Crystal, Symmetry, System, lab value, Theory, Remark, Result
U2PdC2, I4/mmm, -, -, MACE-MPA-0 (machine-learned potential), -, elastic constant C44 56.85 GPa; Poisson's ratio (Hill average) 0.322; longitudinal speed of sound in a polycrystal 4.245 km/s; transverse speed of sound in a polycrystal 2.176 km/s; elastic Debye temperature 292.1 K
Sc4SbTe3, "Pmmm, No. 47", -, -, HSE06, doubtful: it includes the strain energy of another functional's geometry, energy relative to the I4/mmm order 2.895 meV/atom
cubic Mn3Ga, "Fm-3m, No. 225", -, "Mn3Ga (D0_3, Fm-3m): a = 5.91 Å (cubic, out-of-plane parameter, film on V (001)); Mn3Ga (tetragonal, I4/mmm): density 7.184 g/cm³ (300 K, from X-ray cell)", PBEsol, -, lattice constant a 5.707 Å; density 8.380 g/cm³; mean distance to the nearest neighbour 2.471 Å; shortest distance from Ga to its first shell of neighbours 2.471 Å; longest distance from Ga to its first shell of neighbours 2.471 Å
RbLiCrO4 (rubidium lithium chromium oxide), "P31c, No. 159", -, RbLiCrO4 (P63): volume 16.89 Å³/atom (diffraction), PET-MAD-S 1.6 (machine-learned potential), -, volume 16.3 Å³/atom
intermetallic Nb3Ta2Mo4, "P-3m1, No. 164", -, -, MACE-MPA-0 (machine-learned potential), -, lowest optical phonon at the zone centre (negative if imaginary) 107.3 cm⁻¹
In6N2P3As, P3m1, -, -, r²SCAN, -, lattice constant a 3.983 Å; lattice constant c 19.72 Å; density 5.421 g/cm³; mean distance to the nearest neighbour 2.368 Å
Pb4GaTaO8 (lead gallium tantalum oxide), "Cmmm, No. 65", -, -, r²SCAN, -, onset of strong absorption (10 per μm) 3.200 eV; reflectance at 589 nm 23.98 %; refractive index at 589 nm 2.919; extinction coefficient at 589 nm 0.015; refractive index at 193 nm 2.242; extinction coefficient at 193 nm 1.933
InAl3As2P2, "P3m1, No. 156", -, -, OFR2, -, mean electron mass 0.37 m_e
ZrIr2Pt, P4/mmm, -, -, OFR2, -, density of states within about 0.2 eV of the Fermi level 0.472 states/eV per atom; mean Fermi velocity 5.814 10⁵ m/s
CsIF6, R-3m, -, -, AM05, -, energy of formation -1.97 eV/atom
intermetallic TiVMn4, "P-3m1, No. 164", on the lattice of TiNbMn4, -, HSE06, -, density of states within about 0.4 eV of the Fermi level 0.881 states/eV per atom
Ag2AlF5 (silver aluminum fluoride), "Immm, No. 71", -, -, PBEsol, -, elastic Debye temperature 285.6 K
intermetallic Y2Ag2Cd3, "C2/m, No. 12", on the lattice of Y2Ag2Al3, -, r²SCAN, -, mean distance to the nearest neighbour 2.757 Å; mean distance from the Cd site to its first shell of neighbours 2.738 Å
Cr2CN, P-6m2, -, -, PBEsol+DMFT, -, largest lasting moment of a d shell in the paramagnet 0.226 μB; largest instantaneous moment of a d shell 1.886 μB; mass enhancement of the quasiparticles 1.348
intermetallic TiTaNb, "P3m1, No. 156", -, -, MS1, -, computed band gap 0.00 eV
intermetallic Ta7Fe, "I4/mmm, No. 139", -, -, HSE06, -, density of states within about 0.2 eV of the Fermi level 0.654 states/eV per atom
Sr6SnO8 (strontium tin oxide), "Fm-3m, No. 225", -, -, rigid-ion Morse (force field), -, volume 17.6 Å³/atom
CsTaO3, Pm-3m, -, -, r2SCAN+SOC, -, hole mass (harmonic mean over directions) 0.608 m_e
Zn3Cd5Se4Te4, "Cm, No. 8", -, -, PET-OMat-S (machine-learned potential), -, energy of formation -0.53 eV/atom
V4CdO10 (vanadium cadmium oxide), "Amm2, No. 38", -0.75% uniaxial strain along [001], -, r²SCAN, -, computed band gap 0.00 eV
TiHf2VO8 (titanium hafnium vanadium oxide), "C222, No. 21", -2% biaxial strain in the (100) plane, -, CHGNet 0.3.0 (machine-learned potential), -, volume 12.7 Å³/atom
intermetallic Sc2ZrTiCo4, "P4/mmm, No. 123", -, -, r2SCAN+rVV10, doubtful, net moment 0.28 μB/atom
B7N3P3As, Imm2, "+2.4% uniaxial strain along [001], other dimensions held", -, r²SCAN, -, "energy relative to the unstrained cell 7.271 meV/atom; uniaxial stress, positive in tension 10.68 GPa"
intermetallic Ba5Mg, "Cmmm, No. 65", -, -, PET-OMat-S (machine-learned potential), -, shear modulus (Hill average) 6.00 GPa; Young's modulus (Hill average) 14.87 GPa; energy relative to the C2/m structure 30.89 meV/atom; Poisson's ratio (Hill average) 0.238; longitudinal speed of sound in a polycrystal 2.207 km/s; transverse speed of sound in a polycrystal 1.294 km/s
C10H10Fe, P21/c, at 4 GPa, -, r2SCAN+D3(BJ), -, longest distance from Fe to its first shell of neighbours 2.028 Å; change in volume -16.38 %
Au4In3Sb (gold indium antimonide), "Cmmm, No. 65", -, -, PET-OMat-S (machine-learned potential), without LO-TO splitting, top optical phonon 130 cm-1
C10H8As3O6V, "C2, No. 5", -, -, rVV10, -, mean electron mass 1.28 m_e
La2Ag3Au, Pmm2, -, -, SevenNet-0 (machine-learned potential), -, shear modulus (Hill average) 16.53 GPa; Young's modulus (Hill average) 45.45 GPa; Poisson's ratio (Hill average) 0.375; longitudinal speed of sound in a polycrystal 3.062 km/s; transverse speed of sound in a polycrystal 1.368 km/s; elastic Debye temperature 157.1 K
elemental nitrogen, "P-1, No. 2", +0.75% uniaxial strain along [010], -, LDA, -, mean electron mass 1.35 m_e
LiBSe2, "I-42d, No. 122", -1.5% uniaxial strain along [001], -, r²SCAN, -, onset of strong absorption (10 per μm) 4.187 eV; reflectance at 589 nm 19.92 %; refractive index at 589 nm 2.612; extinction coefficient at 589 nm 0.000; refractive index at 193 nm 2.623; extinction coefficient at 193 nm 2.463
intermetallic Ta3Ir4Ag, "P4/mmm, No. 123", -, -, MACE-MPA-0 (machine-learned potential), -, lowest optical phonon at the zone centre (negative if imaginary) 38.10 cm⁻¹
C12Cl8N4S2, "C2/m, No. 12", -, -, r2SCAN+D3(BJ), -, mean distance from the S site to its first shell of neighbours 1.638 Å